Calculated properties

Task: estimate the PBEsol result for fct CoPt.
Answer: density of states within about 0.2 eV of the Fermi energy 1.106 states/eV per atom, average Fermi velocity 3.952 10⁵ m/s, degree of spin polarisation around E_F -61.50 %, largest single-site spin moment (m_max) 1.827 Bohr magnetons and ΔE relative to the CsCl-type structure -192.4 meV atom⁻¹
As measured, it has an ordered moment of 1.7 μB (for Co, on a powder).

Task: estimate the PBE+U result for Eu₃STe₂ [P3̄m1].
Answer: largest single-site spin moment (m_max) 6.734 Bohr magnetons

Q: What does SevenNet-l3i5 (machine-learned potential) give for Zn₂Cd₂Se₃Te [Pmm2] (remark: without LO-TO splitting)?
A: The maximum zone-center phonon frequency (no LO-TO splitting) is 193 1/cm.

Task: estimate the GFN1-xTB (tight binding) result for wurtzite SiGe [P63mc].
Answer: volume 23.2 Å3/atom

Task: estimate the PET-MAD-S 1.6 (machine-learned potential) result for TaWN2 [Imm2] (+1% biaxial strain in the (001) plane).
Answer: total energy per atom referenced to zero strain 3.729 meV atom⁻¹ and avg. in-plane stress (+ = tension) 5.639 GPa

Q: What does r2SCAN give for wurtzite MgTe [P6₃mc]?
A: The low-frequency dielectric constant is 7.3.
As measured, it has a static permittivity of 6.1 (β, wurtzite).

Task: estimate the PBEsol result for MoSi₂C₃ [P3m1].
Answer: volume 11.1 Å3/atom

Q: What does PBEsol give for TiNb₂CN₂ [P3̄m1]?
A: The density of states within about 0.2 eV of the Fermi energy is 0.418 states/eV per atom, the free-carrier plasma energy averaged over all directions is 7.587 eV, the bare in-plane plasma frequency ω_p,ab is 7.596 eV, the free-carrier plasma energy in the c direction is 7.571 eV, the directionally averaged resistivity–mean free path product is 6.526 10⁻¹⁶ Ω m² and the in-plane ρλ product is 6.480 10⁻¹⁶ Ω m².

Task: estimate the PBEsol result for InBSb₂ [P4̄m2].
Answer: density of states within about 0.2 eV of the Fermi energy 0.145 states/eV per atom

Q: What does SevenNet-l3i5+D3(BJ) (machine-learned potential) give for Al₄TeSeS₂ [P3m1] (+1% (0001) biaxial strain)?
A: The total energy per atom referenced to zero strain is 1.484 meV atom⁻¹ and the avg. in-plane stress (+ = tension) is 0.949 GPa.

Q: What does r²SCAN+rVV10 give for a 2D sheet of Ge₂SSe (in-plane strain: +1%, biaxial)?
A: The ionization potential (IP) is 4.61 eV.

Q: What does LDA give for KAsSiO [R3m]?
A: The theoretical smallest valence-to-conduction band gap at the same k-point is 0.472 eV.

Task: estimate the PET-OMAD-S (machine-learned potential) result for GaAlAsSb [P3m1] (+3.6% shear, axes [11̄00] and [0001]).
Answer: total energy per atom referenced to zero strain 2.740 meV atom⁻¹ and τ_shear 0.939 GPa

Task: estimate the PBE result for sodium lithium tantalum oxide (NaLiTa₂O₆) [R32] (+4.5% uniaxial strain parallel to [11̄00]).
Answer: total energy per atom referenced to zero strain 14.65 meV atom⁻¹ and uniaxial stress (+ tensile, − compressive) 8.460 GPa

Q: What does MACE-MPA-0 (machine-learned potential) give for YPbPTe [P4/mmm]?
A: The elastic constant C44 is 14.28 GPa, the VRH Poisson's ratio is 0.298, the longitudinal wave speed c_L in a polycrystal is 3.672 km/s, the isotropic aggregate V_S is 1.969 km/s and the elastic-constant Debye temperature T_D is 213.3 K.

Task: estimate the PET-MAD-S 1.6 (machine-learned potential) result for WTeCrO9 [P3m1].
Answer: volume 12.9 Å3/atom

Task: estimate the HSE06@PBE result for SiO₂ [Cc] (pressure: 2 GPa).
Answer: theoretical bandgap 7.65 eV
In the lab, SiO2 (amorphous, fused silica) at ambient pressure shows a band gap of 8.7 eV.

Q: What does LDA give for rock salt LiCl [Fm3̄m] (-2% (001) biaxial strain)?
A: The harmonic mean of the directional hole effective masses is 1.040 m₀.

Task: estimate the MS2 result for vanadium oxide (VO₂) [Imma] (remark: doubtful: it includes the strain energy of another functional's geometry).
Answer: formation energy -2.52 eV per atom
Experimentally, V2O4 (monoclinic distorted rutile, P21/c) has a formation enthalpy of -341.2 kcal/mol, or -2.466 eV/atom (298.15 K).

Task: estimate the PBE+SOC result for silver subfluoride (Ag2F) [P-3m1].
Answer: volume 15.4 Å3/atom
Experimentally, Ag2F (P-3m1) has a volume of 14.56 Å³/atom (diffraction).

Task: estimate the GW (G0W0@PBE) result for SnTeO4 [Cmmm] (at 15 GPa).
Answer: theoretical bandgap 1.23 eV

Q: What does SevenNet-l3i5 (machine-learned potential) give for sodium lithium selenide (NaLiSe₂) [P3m1]?
A: The formation energy is -0.84 eV per atom.

Q: What does HSE06@PBE give for a 2D sheet of Sb₂SeTe₂ (+1% uniaxial strain along the shortest lattice vector, other dimensions fixed)?
A: The theoretical bandgap is 1.12 eV.

Q: What does r2SCAN give for scandium gallium nitride (ScGaN₂) [P4/mmm] (-1.6% uniaxial strain parallel to [100])?
A: The total energy per atom referenced to zero strain is 3.495 meV atom⁻¹ and the uniaxial stress (+ tensile, − compressive) is -6.560 GPa.